Simulation summary

PBEsol gives the LuAg₄(100) surface (I4/m) (9.9 Å thick film) an electronic density of states near the Fermi level (within about 0.2 eV) of 0.473 states/eV per atom.
BEEF-vdW gives a neutral Pt antisite on the Co site (PtCo) (site 1 of 2) in IrCo₆Pt (P6̄m2) (24-atom supercell) an electronic density of states near the Fermi level (within about 0.4 eV) of 1.010 states/eV per atom, a spin polarization near the Fermi level of -33.81 %, a net spin magnetic moment per cell of 32.68 Bohr magnetons and a maximum local spin moment of 1.765 Bohr magnetons.
rev-vdW-DF2 gives TaW₃S₂Se₆ (Pmm2) an electronic density of states near the Fermi level (within about 0.4 eV) of 0.326 states/eV per atom.
r2SCAN+D3(BJ) gives the KLi₂F₃(100) surface (I4/mmm) (3.8 Å thick film) an EA of 0.68 eV.
HSE06 gives Cs2SnHg2Te4 (C2/m) a ΔEf of -0.62 eV atom⁻¹.
HISS predicts that Pt5Sn (C2/m) has a calculated bandgap energy of 0.00 eV.
optB88-vdW predicts that the BaAgSbSe₃(010) surface (P2₁/m) (10.6 Å thick film) (remark: doubtful: it includes the strain energy of another functional's geometry) has a surface energy γ of 0.68 J/m².
r²SCAN gives the BaSrRhO₃(100) surface (C2/m) (6.5 Å thick film) a surface energy γ of 0.63 J/m².
rev-vdW-DF2 predicts that a neutral Te antisite on the Se site (TeSe) in BaTeSe₂ (C2/c) (32-atom supercell, elemental reference states) has an E_form of 0.41 eV.
HSE06 predicts that TaRuGe (P6̄m2) (remark: doubtful: it includes the strain energy of another functional's geometry) has a ΔEf of -0.49 eV atom⁻¹.
HISS gives a neutral missing Br atom (VBr) in a sheet of RhPoBr (36-atom supercell) a calculated max. energy gap near EF of 1.240 eV, a net spin magnetic moment per cell of 1 Bohr magnetons and a maximum local spin moment of 0.275 Bohr magnetons.
LDA predicts that the (100) surface of MgGaAs (C2) (7.4 Å film) has an E_vac − E_VBM of 4.63 eV.
HSE06 predicts that Heusler MnCo2Si (Fm-3m) has an electronic density of states near the Fermi level (within about 0.4 eV) of 0.246 states/eV per atom and a maximum local spin moment of 3.435 Bohr magnetons. In experiments on MnCo2Si (Fm-3m), the ordered moment is 3.57 μB (Heusler, for Mn).
HSE06 predicts that the CsO₄Br(001) surface (I4₁/amd) (11.1 Å thick film) has an EA of 2.61 eV.
MS-B86bl predicts that a neutral Ge vacancy (next to 4 Ge, 1 Nb, 1 Si and 4 W) in NbWGe2Si2 (P4mm) (24-atom cell) has an electronic density of states near the Fermi level (within about 0.4 eV) of 0.401 states/eV per atom.
PBEsol gives B19′ PdTi a volume of 15.1 A^3/atom. Experimentally, PdTi (Pm-3m) has a volume of 16.08 Å³/atom (diffraction).